Computed values

Q: What does r2SCAN, of the electrons alone, at long wavelengths give for rhombohedral Ba2Hf7O16 in R-3?
A: The birefringence is 0.043 and the n is 2.087.

Q: What does r2SCAN, of the electrons alone, at long wavelengths give for orthorhombic ScInS3 in Cmc21?
A: The birefringence is 0.446 and the n is 2.434.

Task: estimate the r2SCAN0, of the electrons alone, at long wavelengths result for monoclinic Zn2HfO4 in C2/m.
Answer: birefringence 0.075 and n 1.861

Q: What does r2SCANh, of the electrons alone, at long wavelengths give for tetragonal Ga2TeSe2 in I41md?
A: The birefringence is 0.086 and the n is 2.449.

Task: estimate the HSE06, on the structure from r2SCAN, of the electrons alone, at long wavelengths result for tetragonal LiCa2FeN2 in P42/mnm.
Answer: birefringence 0.012 and n 2.511

Q: What does r2SCANh, of the electrons alone, at long wavelengths give for Ag2InGaS4 in I-4?
A: The birefringence is 0.033 and the n is 2.423.

Q: What does r2SCAN, of the electrons alone, at long wavelengths give for calcium ferrite-type CaAl2O4 in Pnma?
A: The birefringence is 0.013 and the n is 1.826.
Measurements on CaAl2O4 (P21/c) find a size of the birefringence of 0.02 (single crystal, at 589 nm) and a refractive index of 1.643 (at 589 nm).

Task: estimate the HSE06, on the structure from r2SCAN+U, of the electrons alone, at long wavelengths result for orthorhombic Fe3PaO8 in Cmmm.
Answer: birefringence 0.501 and n 2.710

Q: What does r2SCANh, of the electrons alone, at long wavelengths give for monoclinic SrZnB2O5 in C2?
A: The birefringence is 0.108 and the n is 1.670.

Task: estimate the HSE06, on the structure from r2SCAN, of the electrons alone, at long wavelengths result for GdBO3 in C2/c.
Answer: birefringence 0.015 and n 1.821
When GdBO3 (phase not stated) is measured, the refractive index is 1.831 (at 589 nm, greatest principal value).

Q: What does HSE06, on the structure from r2SCAN+U, of the electrons alone, at long wavelengths give for rhombohedral manganese metatitanate in R3c?
A: The birefringence is 0.151 and the n is 2.279.
Measurements on MnTiO3 (pyrophanite) find a refractive index of 2.48 (at 589 nm, single listed index). Measurements on MnTiO3 (pyrophanite, R-3) find a size of the birefringence of 0.27 (at 589 nm).

Task: estimate the HSEsol, of the electrons alone, at long wavelengths result for tetragonal AgMg2AlTe4 in I-42m.
Answer: birefringence 0.042 and n 2.449

Q: What does HSE06, on the structure from r2SCAN+U, of the electrons alone, at long wavelengths give for monoclinic CaHoV2O6 in Pc?
A: The birefringence is 0.099 and the n is 2.354.

Q: What does r2SCAN, of the electrons alone, at long wavelengths give for tetragonal In2GeS in I-42d?
A: The birefringence is 0.241 and the n is 3.454.

Q: What does r2SCAN, of the electrons alone, at long wavelengths give for Mg2GeO4 in Pnma?
A: The birefringence is 0.073 and the n is 1.732.
In experiments on it, the refractive index is 1.717 (powder, at 589 nm, middle principal value, grain immersion in white light).

Q: What does r2SCAN, of the electrons alone, at long wavelengths give for Zr3SnO8 in P-43m?
A: The birefringence is 0.000 and the n is 2.237.